Simulation summary

DFT-LDA run on InB4P3As2 (space group R3m), under 6 GPa finished: V/N = 14 Å3/atom
GGA-PBEsol run on Cs3KGaI5 (space group P1) (remark: doubtful) finished: CBM effective mass = 0.74 m_e
DD-r2SCANH run on V2MoO8 (space group Cmm2) finished: calculated smallest direct gap = 3.076 eV
PET-OMAD-S (machine-learned potential) run on ordered Cs0.25Rb0.5K0.25H (space group Cmmm) finished: lowest optical phonon frequency at Γ (imaginary shown as negative) = 34.52 cm⁻¹
r2SCAN+rVV10 run on LiPbBr3 (space group P21/m) finished: hole eff. mass (directional harmonic avg.) = 2.218 m_e
r2SCAN meta-GGA run on VBiO5 (space group C2/c), +1.5% biaxial (001) strain at constant perpendicular cell length (remark: without LO-TO splitting) finished: highest-frequency Γ mode without LO–TO splitting = 891 cm⁻¹
HSE06 hybrid DFT run on Rb2LiBiCl6 (space group Fm-3m) finished: calculated smallest direct gap = 4.965 eV
DSH run on Al2SiO5 (space group Cmcm) finished: calculated E_gap = 9.7 eV [experiment: Al2SiO5 (Pnma): band gap 9.1 eV (single crystal, XPS valence edge plus core-level electron energy loss onset)]
r2SCAN meta-GGA run on LaAuSn (space group P63mc), -2% biaxial strain in the (0001) plane finished: energy relative to the unstrained structure = 9.274 meV atom⁻¹, ⟨σ∥⟩ (tension positive) = -2.719 GPa
GGA-PBEsol run on rock-salt RbCl (space group Fm-3m) finished: calculated E_gap = 4.9 eV [experiment: band gap 8.3 eV]
GGA-PBEsol run on ordered Mg0.8Zn0.2S (space group R3m) finished: V/N = 22 Å3/atom
r2SCAN meta-GGA run on Na3TaS2Se2 (space group Fmm2) (remark: without LO-TO splitting) finished: highest-frequency Γ mode without LO–TO splitting = 433 cm⁻¹
GGA-PBEsol run on Zr2Al (space group I4/mcm) (remark: without LO-TO splitting) finished: highest-frequency Γ mode without LO–TO splitting = 383 cm⁻¹
HSE06 hybrid DFT run on Zn2Cd2OTe3 (space group C2) finished: formation enthalpy = -0.7 eV/atom
r2SCAN meta-GGA run on K2MnF2Cl4 (space group I4/mmm) finished: magnetic moment per atom = 0.3 Bohr magnetons per atom
PET-OMat-S (machine-learned potential) run on Ti4RuAg (space group P4/mmm) (remark: without LO-TO splitting) finished: highest-frequency Γ mode without LO–TO splitting = 322 cm⁻¹
r2SCAN meta-GGA run on Ti2TaMoNb2C6 (space group C2), -1% biaxial strain in the (001) plane finished: longest Ti–X distance (X = first-shell neighbor) = 2.201 Å, relative change in the (001) interplanar spacing = 0.622 %
DFT-LDA run on ordered SnS1.75Se0.25 (space group R3m) (remark: doubtful: it includes the strain energy of another functional's geometry) finished: formation enthalpy = -0.5 eV/atom
TASK run on KAuSe (space group Pnma) finished: hole eff. mass (directional harmonic avg.) = 1.949 m_e
HSE06 hybrid DFT run on BaMgGa2Al (space group I-4m2) finished: elastic stiffness coefficient c33 = 82.17 GPa, elastic stiffness coefficient c44 = 51.01 GPa, VRH Poisson's ratio = 0.186, longitudinal sound velocity vl (polycrystalline) = 4.677 km s⁻¹, polycrystalline shear wave velocity = 2.904 km s⁻¹, elastic Debye temperature θD = 330.5 K
PET-OMAD-S (machine-learned potential) run on SnSi2Ge3 (space group Imm2) finished: G_Hill = 34.10 GPa, VRH-averaged elastic modulus E = 87.36 GPa, VRH Poisson's ratio = 0.281, empirical-model Hv = 5.149 GPa, longitudinal sound velocity vl (polycrystalline) = 4.904 km s⁻¹, polycrystalline shear wave velocity = 2.707 km s⁻¹
r2SCAN meta-GGA run on TiFe (space group Cmmm) (remark: doubtful) finished: N(E) within ~0.2 eV of EF = 0.533 states/eV per atom, spin polarization P close to the Fermi level = -10.68 %, max. atomic spin moment ms = 2.174 Bohr magnetons
mBEEF run on Ta2PdSi2 (space group Immm) finished: formation enthalpy = -0.5 eV/atom
rev-vdW-DF2 run on CuAg (space group P4/nmm) finished: N(E) within ~0.2 eV of EF = 0.280 states/eV per atom
vdW-DF-cx run on ordered Ta0.5Nb1.5Se (space group P4mm), biaxial ε∥ = +3%, (001) plane finished: V/N = 19 Å3/atom
r2SCAN meta-GGA run on ordered In0.5Al0.5Sb (space group P3m1), biaxial ε∥ = +3%, (11-20) plane finished: energy relative to the unstrained structure = 17.81 meV atom⁻¹, ⟨σ∥⟩ (tension positive) = 2.865 GPa
BEEF-vdW run on WMo2Cr (space group F-43m), -0.75% biaxial strain in the (001) plane finished: V/N = 15 Å3/atom
r2SCAN meta-GGA run on LaYSbC2 (space group I4mm) finished: formation enthalpy = 0.2 eV/atom
HSE12+SOC run on α-Bi2SeO5 (space group Aem2), ε = +1.6% along [001], all other strain components zero finished: calculated E_gap = 4.0 eV
DD-RSH-CAM run on Ba2MgF6 (space group P-3m1) finished: calculated E_gap = 13.2 eV
TPSS run on Mo4WRu (space group P4/mmm), fixed Ta4WRu cell finished: N(E) within ~0.2 eV of EF = 1.049 states/eV per atom
GLLB-SC run on ordered CdSi0.5Ge0.5P2 (space group I-4) finished: CBM effective mass = 0.26 m_e